First-principles data

- TlNa4Cl5 (thallium sodium chloride) (Immm, orthorhombic): hybrid DFT (HSE06) elastic Debye temperature 217.9 K
- Pb4CdSeTe4 (I4/mmm, tetragonal): GFN1-xTB (tight binding) lowest optical phonon at the zone centre (negative if imaginary) 21.03 cm⁻¹
- BeZnTe2 (beryllium zinc telluride) (Pm, monoclinic), Pm ordered phase, 58% dissimilar pairs: MACE-MPA-0 (machine-learned potential) volume 26 Å³/atom
- intermetallic ZrNiRh2 (Pmmm, orthorhombic): DFT (r2SCAN) density 10.19 g/cm³, mean distance to the nearest neighbour 2.715 Å, lattice constant a 3.761 Å, lattice constant b 3.917 Å, lattice constant c 3.933 Å, mean distance from the Ni site to its 12 nearest neighbours 2.737 Å
- Zn2SnSiP4 (I-4, tetragonal): hybrid DFT (HSE06) mean electron effective mass 0.45 m_e
- Pu (Fddd, orthorhombic), biaxial ε_∥ = +2.4%, (010) plane: DFT (r2SCAN) volume 18 Å³/atom; vs measured: unstrained Pu (P21/m): volume = 20.03 Å³/atom (diffraction)
- MgPbP2 (magnesium lead phosphide) (I-42d, tetragonal), +2.4% [001] uniaxial strain: GLLB-SC hole mass (harmonic mean over directions) 0.246 m_e
- AsSeF (P21, monoclinic): HSE06+D3(BJ) mean electron effective mass 0.51 m_e
- ScRhInAl4 (P4/mmm): hybrid DFT (HSE06) calculated band gap 0.0 eV
- WV2O6 (tungsten vanadium oxide) (C2, monoclinic), treated as non-magnetic: hybrid DFT (HSE06) calculated band gap 0.0 eV
- ScGe2 (scandium germanide) (Cmcm, orthorhombic): DFT (r2SCAN) lattice constant a 3.862 Å, lattice constant b 15.09 Å, lattice constant c 3.790 Å, density 5.719 g/cm³, mean distance to the nearest neighbour 2.679 Å
- BaZnSb2 (barium zinc antimonide) (P4/nmm, tetragonal), (001) in-plane biaxial strain of +2.4%, no out-of-plane cell relaxation: r²SCAN+SOC energy relative to the unstrained cell 11.34 meV/atom, mean in-plane stress, positive in tension 2.364 GPa
- intermetallic CoRu2Ni (P4/mmm, tetragonal): PET-OMat-S (machine-learned potential) elastic constant C44 178.6 GPa, Poisson's ratio (Hill average) 0.284, longitudinal speed of sound in a polycrystal 6.061 km/s, transverse speed of sound in a polycrystal 3.330 km/s, elastic Debye temperature 479.3 K
- intermetallic PdCo4Ag (F-43m, cubic): MS-B86bl net magnetic moment 1.3 μB/atom
- TlAt (Fm-3m, cubic): PET-MAD-S 1.6 (machine-learned potential) volume 47 Å³/atom
- LuGe (lutetium germanide) (Cmcm, orthorhombic), cell parameters taken from YGe: HISS bulk modulus 67 GPa